Within r²SCAN, ordered Ba0.5Sr0.5AgSb0.5As0.5 [C2/m, No. 12] is found to have a cell volume per atom of 28.2 A^3/atom.
SrPbAlNbO6 [F-43m, No. 216] was studied in SevenNet-l3i5 (machine-learned potential), where its cell volume per atom equals 12.4 A^3/atom.
Within GGA-PBEsol, zinc tin diphosphide [P-4m2, No. 115] is found to have a cell volume per atom of 22.2 A^3/atom.
Ir2ZnGe [P4/mmm] was studied in DFT-LDA, where its cell volume per atom equals 13.5 A^3/atom.
ordered Pd2In0.5Ga0.5Al2 [C2/m, No. 12] was studied in HSE, where its cell volume per atom equals 16.7 A^3/atom.
Rh2O3(II)-type gallium sesquioxide was studied in HSE, where its cell volume per atom equals 9.4 A^3/atom. Experimentally, Ga2O3 (C2/m) has a volume of 10.44 Å³/atom (273 K, diffraction).
Within HSE, MgGaAl [I4mm, No. 107] is found to have a cell volume per atom of 18.4 A^3/atom.
LaPdPb2Si [I4mm, No. 107] was studied in r2SCAN+rVV10+SOC, where its cell volume per atom equals 24.2 A^3/atom.
SrIn2O4 [Fd-3m] was studied in PET-MAD-S 1.6+D3(BJ) (machine-learned potential), where its cell volume per atom equals 15.0 A^3/atom. Experimentally, SrIn2O4 (Pnma) has a volume of 13.10 Å³/atom (diffraction).
NiCu2 [I4/mmm] was studied in MEAM (force field), where its cell volume per atom equals 11.5 A^3/atom.
YVOSe2 [C2/m] (at 2.5 GPa) was studied in GGA-PBEsol, where its cell volume per atom equals 16.8 A^3/atom.
ordered Cs0.5Rb0.5SrAs [P4mm, No. 99] was studied in HSE, where its cell volume per atom equals 40.8 A^3/atom.
Cs6OTe2 [P-3m1, No. 164] was studied in r²SCAN, where its cell volume per atom equals 43.3 A^3/atom.
ZrNbVW [F-43m, No. 216] was studied in MACE-MPA-0 (machine-learned potential), where its cell volume per atom equals 17.4 A^3/atom.
RbCrS2 [R3m, No. 160] was studied in HISS, where its cell volume per atom equals 21.4 A^3/atom.
Within GGA-PBEsol, Mn2RuAl2Ga [I4mm, No. 107] is found to have a cell volume per atom of 12.8 A^3/atom.
Al7As3Sb4 [R3m, No. 160] was studied in r²SCAN, where its cell volume per atom equals 26.6 A^3/atom.
Within GGA-PBEsol, Rh2Cu [I4/mmm] is found to have a cell volume per atom of 12.9 A^3/atom.
Within DFT-LDA, Bi2SnTe [I-42d] is found to have a cell volume per atom of 39.7 A^3/atom.
ordered Cs0.5K0.5BeBr3 [Cm, No. 8] was studied in MS1, where its cell volume per atom equals 34.5 A^3/atom.
Pd2RhAl3 [P-3m1, No. 164] was studied in GGA-PBEsol, where its cell volume per atom equals 13.8 A^3/atom.
WHfS2Se2 [R3m, No. 160] was studied in rVV10, where its cell volume per atom equals 21.8 A^3/atom.
CdMn2SnO6 [R3, No. 146] was studied in B1WC, where its cell volume per atom equals 11.3 A^3/atom.
Within PET-OMAD-S (machine-learned potential), zinc monoselenide is found to have a cell volume per atom of 22.4 A^3/atom. Measurements on it find a volume of 22.55 Å³/atom (diffraction).
Y2IrAgC [P4/mmm] was studied in r2SCAN+SOC, where its cell volume per atom equals 19.4 A^3/atom.
FeCu3Si6N6 [P-31m] was studied in r²SCAN, where its cell volume per atom equals 20.4 A^3/atom.
Within PET-OMat-S (machine-learned potential), MgHg2BeTe4 [P-4m2, No. 115] is found to have a cell volume per atom of 32.3 A^3/atom.
Within HISS, RhTeS2 [C2/m, No. 12] ((001) biaxial strain, ε = +2.4%) is found to have a cell volume per atom of 21.5 A^3/atom.
Ca2PdCuP2 [P-6m2, No. 187] was studied in AM05, where its cell volume per atom equals 18.7 A^3/atom.
Mg6InSn [P4/mmm, No. 123] was studied in optB88-vdW, where its cell volume per atom equals 22.5 A^3/atom.
Within r²SCAN, BaSnF6 [R-3m] (-2% uniaxial strain along [11-20]) is found to have a cell volume per atom of 15.0 A^3/atom.
Mo2Ge [I4/mmm, No. 139] was studied in BEEF-vdW, where its cell volume per atom equals 15.4 A^3/atom.